Computed values

| Compound | Symmetry | System | Theory | Valence band maximum below the vacuum level [eV] | experimental value |
|---|---|---|---|---|---|
| Al2As2InP(1 0 0) surface | Imm2 | 4.1 Å thick film | HSE06 | 6.01 | - |
| zinc-blende GaP | F-43m | (110) surface, 13.6 Å film | PBE | 5.30 | ionisation energy = 6.01 eV ((110) face) |
| HgPb3SeTe3(0 1 0) surface | Amm2 | 6.1 Å thick film | rSCAN | 4.68 | - |
| BInP2(11-20) surface | R3m | 3.7 Å thick film | PBE | 5.35 | - |
| Se5Ta2 | Pmmn | atomically thin sheet, thickness of 2 layers | r2SCAN+rVV10 | 6.37 | - |
| Cd3SSe2(1 0 0) surface | I-4m2 | 4.3 Å thick film | revPBE | 5.62 | - |
| Pb2SeTe(1 0 0) surface | C2/m | 21.7 Å thick film | PBEsol | 4.07 | - |
| chalcopyrite AsGa2P(1 1 0) surface | I-42d | 5.9 Å thick film | PBEsol | 5.18 | - |
| La2S5Sn(1 0 0) surface | Pbam | 11.9 Å thick film | PBE | 5.58 | - |
| Al4O8Si(0 0 1) surface | C2/m | 7.4 Å thick film | RPBE | 6.44 | - |
| GeO6Te2(0 1 0) surface | P21/c | 13.7 Å thick film | PBEsol+D3(BJ) | 6.54 | - |
| Li2GeO3 | Cmc21 | (100) surface, 14.4 Å film | WC | 6.05 | - |
| O4SiSn(1 0 0) surface | P-421m | 6.8 Å thick film | HSE06@PBE | 9.06 | - |
| GeSi3Sn2(1 0 0) surface | I-4m2 | H-terminated 4.1 Å slab | PBE0@PBE | 5.59 | - |
| aluminium monoselenide | C2/m | atomically thin sheet, 1-layer | r2SCAN | 5.31 | - |
| La2YScO6 | Cm | (010) surface, 7.5 Å film | r2SCAN+D3(BJ)+SOC | 4.39 | - |